Simulation summary

r2SCAN+rVV10 gives hexagonal dinickel phosphide a net moment of 0.0 μB/atom. r2SCAN meta-GGA predicts that KDN (P2<sub>1</sub>/c) has a volume of 13 Å³/atom. r2SCAN meta-GGA predicts that barium indium oxide (P2<sub>1</sub>/c) has a density of 4.72 g/cm³, an energy above competing phases of 185 meV/atom and a cohesive energy of 4.70 eV/atom. r2SCAN+rVV10 predicts that LaCu<sub>2</sub>Sb<sub>2</sub> (Cmcm) has an energy of formation of -0.6 eV/atom. r2SCAN+rVV10 predicts that Zr<sub>3</sub>PtC (121) (Pnma) has a surface energy of 2.4 J/m2. r2SCAN meta-GGA gives MnP-type palladium monogermanide a calculated band gap of 0.0 eV. r2SCAN meta-GGA predicts that Fe<sub>8</sub>Ni (301) (I4/mmm) has a surface energy of 2.5 J/m2. HSE06 hybrid DFT gives barium metaniobate (Pmma) a calculated band gap of 3.3 eV. In experiments on BaNb2O6 (C2221), the band gap is 3.84 eV (powder, diffuse reflectance). r2SCAN meta-GGA predicts that ZrTe4 (I41/a) has a calculated band gap of 0.7 eV. r2SCAN meta-GGA predicts that AgPS (Pnma) has a shear modulus of 19 GPa and a Young's modulus of 51 GPa. r2SCAN+rVV10 gives ordered Mg<sub>0.2</sub>Hg<sub>0.4</sub>Cd<sub>0.4</sub>Se (221) (C2) a surface energy of 0.4 J/m2. HSE06 hybrid DFT predicts that lithium gallium disulfide (Pna2<sub>1</sub>) has a calculated band gap of 4.2 eV. As measured, it has a band gap of 4.15 eV. r2SCANh gives PbCu<sub>16</sub>Cd<sub>7</sub>Si<sub>8</sub>Se<sub>24</sub>S<sub>8</sub> (Cm) a net moment of 0.0 μB/atom. r2SCAN+rVV10, averaged at 300 K predicts that LiGaMo<sub>2</sub>O<sub>8</sub> (P-1) has a mean hole mass of 9.57 mₑ. HSE06 hybrid DFT predicts that Ga<sub>27</sub>As<sub>26</sub>N (F-43m) has a density of 5.28 g/cm³ and an energy above competing phases of 35 meV/atom. r2SCAN meta-GGA predicts that LaPd<sub>5</sub>Si<sub>3</sub> (Cmcm) has a net moment of 0.0 μB/atom. r2SCAN+U predicts that Ba<sub>3</sub>VO<sub>5</sub> (P4/ncc) (remark: the magnetic order is undecided) has a largest atomic moment of 0.72 μB, a magnetisation of 0.00 T and a lead of parallel spins over the best other order of 0.0 meV per magnetic atom. r2SCAN+U predicts that the neutral aluminum vacancy in AlVW<sub>2</sub>O<sub>8</sub> (P2/c) (aluminum-rich environment) has a defect formation energy of 5.1 eV. RPBE predicts that NbW (Cmmm) (remark: +0.82 eV on another face) has an adsorption energy of H less that of N by RPBE of 1.04 eV. r2SCAN meta-GGA gives dialuminum tritelluride (Cc) a volume of 33 Å³/atom. HSE06 hybrid DFT predicts that Ba<sub>4</sub>TiP<sub>4</sub> (P-43n) has a calculated least direct gap of 1.69 eV, a calculated band gap with spin-orbit coupling of 1.67 eV, a density of 4.17 g/cm³ and an energy above competing phases of -36 meV/atom. r2SCAN meta-GGA predicts that monoclinic hafnium(IV) oxide (P2<sub>1</sub>/c) has an electronic permittivity of 4.54, a lowest optical vibration at Γ of 112 cm⁻¹ and a highest vibration at Γ, with the longitudinal shift of 804 cm⁻¹. Experimentally, HfO2 (phase not stated) has an electronic permittivity of 4 (refractive index squared). r2SCAN+rVV10 gives caesium magnesium chloride (21-30) (P6<sub>3</sub>/mmc) a surface energy of 0.3 J/m2. r2SCAN+rVV10 gives tungsten sulfide selenide (P-3m1) a calculated band gap of 1.0 eV. In the lab, WSeS (P3m1) shows an optical gap of 1.89 eV (film, 1 layer, 4 K, reflectance contrast and photoluminescence).